Computed values

compound; symmetry; system; functional; remark; ΔH_f [eV atom⁻¹]; experiment
In3Al2GaN6; P31m; -; DFT-r2SCAN; -; -0.59; -
monoclinic Hf₅ZrC₃N₃; Cm; -; PET-MAD-S 1.6 (machine-learned potential); -; -1.59; -
monoclinic Sn₂TiS₄Se₂; Cm; sheet, 1L; DFT (LDA); -; -0.65; -
monoclinic tungsten arsenide (WAs₂); C2/m; -; DFT-PBE; -; -0.06; -
monoclinic calcium strontium magnesium silicide (Ca₂SrMgSi₂); P2₁/c; -; DFT-PBE; -; -0.38; -
rhombohedral MgGeTi₂O₆; R3; -; DFT-r2SCAN; -; -2.74; -
In5GaAs2P4; Pm; -; MACE-MPA-0+D3(BJ) (machine-learned potential); -; -0.20; -
ZrTaC2; R-3m; -; DFT-PBE; doubtful: it includes the strain energy of another functional's geometry; -0.87; -
monoclinic magnesium tin oxide (MgSnO₃); C2/m; -; LAK; doubtful: it includes the strain energy of another functional's geometry; -2.33; -
orthorhombic Ti₂N₂O; Cmc2₁; -; DFT-r2SCAN; doubtful: it includes the strain energy of another functional's geometry; -2.04; -
ReSTe; F-43m; -; DFT-PBEsol; -; -0.44; -
Ga2Al3As3Sb2; R3m; -; DFT-PBE; doubtful: it includes the strain energy of another functional's geometry; -0.26; -
In2GaAsSb2; Imm2; -; MACE-MPA-0 (machine-learned potential); -; -0.15; -
monoclinic Ni₃RuPt₂ intermetallic; C2/m; -; MACE-MPA-0 (machine-learned potential); -; 0.02; -
monoclinic Mo₃S₄Se₂; Cm; -; DFT (LDA); doubtful: it includes the strain energy of another functional's geometry; -0.96; -
TiO₂-II; Pbcn; -; DFT (LDA); -; -3.46; TiO2 (phase not stated): formation enthalpy -939.7 kJ/mol (298.15 K)
monoclinic copper indium fluoride (CuInF₄); C2/m; -; PET-MAD-S 1.6 (machine-learned potential); -; -2.19; -
tetragonal vanadium tantalum oxide (VTaO₄); I4₁md; -; DFT-PBE; doubtful: it includes the strain energy of another functional's geometry; -2.68; -
monoclinic BiSb₃SeTe₅; Cm; -; PBE+D3; doubtful: it includes the strain energy of another functional's geometry; -0.18; -
monoclinic TiZrN₂Cl₂; P2/m; -; PBE+D3(BJ); -; -1.76; -
orthorhombic chromium niobium selenide (CrNbSe₄); Pmn2₁; sheet, 1L; WC; doubtful: it includes the strain energy of another functional's geometry; -0.64; -
Y4BiSbS3; P-6m2; -; DFT-r2SCAN; doubtful: it includes the strain energy of another functional's geometry; -1.73; -
Ta2PbSiGe4; P-42m; -; PET-OMat-S (machine-learned potential); -; 0.64; -
Ga10AlInP10As2; P1; -; DFT-r2SCAN; -; -0.34; -
rhombohedral IrCu intermetallic; R-3m; -; DFT-PBEsol; -; 0.11; -
hexagonal Zr₃C₂N; P6₃22; -; optB86b-vdW; doubtful: it includes the strain energy of another functional's geometry; -1.17; -
monoclinic ordered Hf₀.₅Ti₀.₅O₂; P2₁/c; -; MACE-MPA-0 (machine-learned potential); -; -3.42; HfTiO4 (orthorhombic alpha-PbO2 type, disordered, Pbcn): formation enthalpy -2034 kJ/mol (powder, 298 K, oxide-melt solution calorimetry with tabulated oxide enthalpies)
tetragonal tantalum vanadium carbide (Ta₂VC₃); I4/mmm; -; DFT-PBE; doubtful: it includes the strain energy of another functional's geometry; -0.56; -
bridgmanite (MgSiO3); Pnma; -; SevenNet-0+D3(BJ) (machine-learned potential); -; -2.77; formation enthalpy -1450 kJ/mol (perovskite, 298 K)
orthorhombic indium selenide (InSe); Pnnm; -; DFT (LDA); doubtful: it relaxed to a cell whose proportions differ from the given one's by over 8%; -0.49; InSe (phase not stated): formation enthalpy -28 kcal/mol, or -0.607 eV/atom (298 K)
orthorhombic titanium niobium carbide (TiNb₂C₃); Immm; -; DFT-PBEsol; -; -0.77; -
CrPSe4; C2/m; sheet, 1 layer; DFT (LDA); doubtful: it includes the strain energy of another functional's geometry; -0.16; -